{"formula": "In4PAs2Sb", "sg": "Cm, monoclinic", "case": "-2.25% (001) biaxial strain, out-of-plane dimension fixed", "xc": "revPBE+D3(BJ)", "strain energy per atom [meV/atom]": 11.90, "average in-plane stress (tensile positive) [GPa]": -3.103}
{"formula": "RuCoIrNiSi8", "sg": "Pmm2", "xc": "GGA-PBEsol", "heat of formation [eV atom⁻¹]": -0.5}
{"formula": "TaMo3N4", "sg": "C2/m, monoclinic", "xc": "revPBE+SOC", "remark": "doubtful: it includes the strain energy of another functional's geometry", "heat of formation [eV atom⁻¹]": -0.4}
{"formula": "GeSi2", "sg": "Imma, orthorhombic", "xc": "GGA-PBEsol", "theoretical bandgap energy [eV]": 0.4}
{"formula": "scacchite (MnCl2)", "sg": "R-3m", "xc": "rev-vdW-DF2", "remark": "not the ground state", "lowest zone-center optical phonon frequency (negative if imaginary) [1/cm]": 136.9}
{"formula": "CrHfN2", "sg": "P4/mmm, tetragonal", "xc": "LDA (VWN)", "density of states N(E) averaged over approximately EF ± 0.2 eV [states/eV per atom]": 0.361, "mean Fermi velocity ⟨vF⟩ [10⁵ m/s]": 5.645, "near-EF spin polarization [%]": 15.91, "largest local spin magnetic moment μ_spin [Bohr magnetons]": 2.508}
{"formula": "VWSi4", "sg": "Amm2, orthorhombic", "xc": "GGA-PBE", "density of states N(E) averaged over approximately EF ± 0.2 eV [states/eV per atom]": 0.668, "near-EF spin polarization [%]": -9.77, "largest local spin magnetic moment μ_spin [Bohr magnetons]": 0.436}
{"formula": "MnFeAl2Sn2", "sg": "P-4m2", "case": "-3.6% biaxial strain in the (001) plane", "xc": "GGA-PBEsol", "cell length a [Å]": 3.932, "cell parameter along the c axis [Å]": 6.115, "D_calc [g/cm^3]": 7.066, "mean nearest-neighbour (NN) spacing [Å]": 2.555, "d_min(Sn–first shell) [Å]": 2.684, "maximum distance from Sn to its first-shell neighbors [Å]": 3.357}
{"formula": "SnSi7", "sg": "Amm2", "case": "-1% biaxial strain in the (001) plane", "xc": "LAK", "theoretical bandgap energy [eV]": 0.6}
{"formula": "SiGe", "sg": "P3m1, trigonal", "case": "(11-20) in-plane biaxial strain of +3%", "xc": "HSE06 hybrid DFT", "theoretical bandgap energy [eV]": 0.6, "measured": "Si0.5Ge0.5 (alloy, amorphous): optical gap 1.45 eV (film, hydrogenated a-Si,Ge:H, about 50 at.% Ge, glow discharge, Tauc plot)"}
{"formula": "GeBi2Te4", "case": "sheet", "xc": "HSE06 hybrid DFT", "IP [eV]": 5.4}
{"formula": "MoReTe4", "sg": "P-6m2, hexagonal", "case": "P = 1.5 GPa", "xc": "GGA-PBEsol", "net magnetic moment μ [Bohr magnetons per atom]": 0.0}
{"formula": "scandium aluminate", "sg": "Cm, monoclinic", "xc": "r2SCAN meta-GGA", "cell volume per atom [A^3/atom]": 11, "measured": "ScAlO3 (Pnma): volume 9.30 Å³/atom (293 K, diffraction)"}
{"formula": "HfZrSe4", "sg": "P-3m1, trigonal", "xc": "PBE+D3(BJ)", "cell volume per atom [A^3/atom]": 24}
{"formula": "TiGe", "sg": "F-43m, cubic", "xc": "GGA-PBE", "heat of formation [eV atom⁻¹]": 0.4}
{"formula": "Sb2TiAlO6", "sg": "Pmm2, orthorhombic", "xc": "r2SCAN meta-GGA", "remark": "doubtful: it includes the strain energy of another functional's geometry", "heat of formation [eV atom⁻¹]": -2.2}
{"formula": "NbW2MoSe8", "sg": "Pmm2, orthorhombic", "case": "-2% strain applied along the [001] axis", "xc": "rev-vdW-DF2", "remark": "doubtful: the average over energy may be far from the value at the Fermi level itself, and can even change the other way", "density of states N(E) averaged over approximately EF ± 0.4 eV [states/eV per atom]": 0.276}
{"formula": "Tl3Ga3Se5Te", "sg": "Cm", "xc": "PET-OMAD-S+D3(BJ) (machine-learned potential)", "cell volume per atom [A^3/atom]": 26}
{"formula": "ScB2N3", "sg": "P3m1, trigonal", "xc": "GW (G0W0 from PBE)", "theoretical bandgap energy [eV]": 2.3}
{"formula": "CuMnSb", "sg": "I-4m2", "case": "+3% uniaxial strain along [110], other dimensions held", "xc": "GGA-PBEsol", "mean nearest-neighbour (NN) spacing [Å]": 2.616, "d_min(Cu–first shell) [Å]": 2.616, "maximum distance from Cu to its first-shell neighbors [Å]": 2.616}
{"formula": "Sr2ZrTiO6", "sg": "Amm2, orthorhombic", "xc": "GGA-PBE", "remark": "doubtful: it includes the strain energy of another functional's geometry", "heat of formation [eV atom⁻¹]": -3.2}
{"formula": "aluminum fluoride", "sg": "R-3c, rhombohedral", "case": "keeping the FeF3 lattice", "xc": "r2SCAN meta-GGA", "mean nearest-neighbour (NN) spacing [Å]": 1.833, "⟨dNN⟩ (Al site, 6-fold coordination) [Å]": 1.833}
{"formula": "Ba2BiNbO6", "sg": "P4/mmm, tetragonal", "xc": "GGA-PBE", "density of states N(E) averaged over approximately EF ± 0.2 eV [states/eV per atom]": 0.120}
{"formula": "NbMo2S3Se3", "sg": "P3m1, trigonal", "case": "+2.25% (0001) biaxial strain, out-of-plane dimension fixed", "xc": "TPSS", "density of states N(E) averaged over approximately EF ± 0.2 eV [states/eV per atom]": 0.297}
{"formula": "CoNiBr4", "case": "sheet, +1.5% biaxial strain in its plane", "xc": "LDA+U", "IP [eV]": 7.1}
{"formula": "FeCoMnNi", "sg": "Pmmm, orthorhombic", "xc": "WC", "remark": "not the ground state", "density of states N(E) averaged over approximately EF ± 0.2 eV [states/eV per atom]": 1.366, "mean Fermi velocity ⟨vF⟩ [10⁵ m/s]": 2.569, "near-EF spin polarization [%]": 37.49, "largest local spin magnetic moment μ_spin [Bohr magnetons]": 1.623}
{"formula": "cesium lead iodide", "sg": "Pm-3m, cubic", "case": "keeping the CsPbBr3 lattice", "xc": "r2SCAN+D3(BJ)", "harmonic mean of the directional hole effective masses [m₀]": 0.056}
{"formula": "Sr2AlBiO6", "sg": "P4/mmm, tetragonal", "xc": "MACE-MPA-0 (machine-learned potential)", "G_VRH [GPa]": 83.92, "Young's modulus E in the Hill approximation [GPa]": 206.3, "elastic stiffness constant C11 [GPa]": 249.8, "elastic stiffness constant C12 [GPa]": 56.64, "elastic stiffness constant C13 [GPa]": 69.34, "elastic stiffness constant C33 [GPa]": 252.6}
{"formula": "Fe2Mn", "sg": "P-3m1", "xc": "LDA (VWN)", "remark": "not the ground state", "net magnetic moment μ [Bohr magnetons per atom]": 0.0}
{"formula": "K2WAgI6", "sg": "Fm-3m, cubic", "xc": "GGA-PBEsol", "D_calc [g/cm^3]": 5.188, "mean nearest-neighbour (NN) spacing [Å]": 3.009, "cell length a [Å]": 11.31, "⟨dNN⟩ (I site, 2-fold coordination) [Å]": 2.829}
{"formula": "In3Al2GaP3As3", "sg": "Cm", "case": "-2% uniaxial strain along [001]", "xc": "GGA-PBEsol", "cell length a [Å]": 7.063, "cell parameter along the b axis [Å]": 12.35, "cell parameter along the c axis [Å]": 6.923, "D_calc [g/cm^3]": 4.558, "mean nearest-neighbour (NN) spacing [Å]": 2.419, "d_min(In–first shell) [Å]": 2.516}
{"formula": "GeBiAsTe4", "sg": "I-4m2, tetragonal", "xc": "GGA-PBEsol", "D_calc [g/cm^3]": 6.959, "mean nearest-neighbour (NN) spacing [Å]": 2.930, "cell length a [Å]": 5.967, "cell parameter along the c axis [Å]": 11.62, "⟨dNN⟩ (As site, 6-fold coordination) [Å]": 2.950}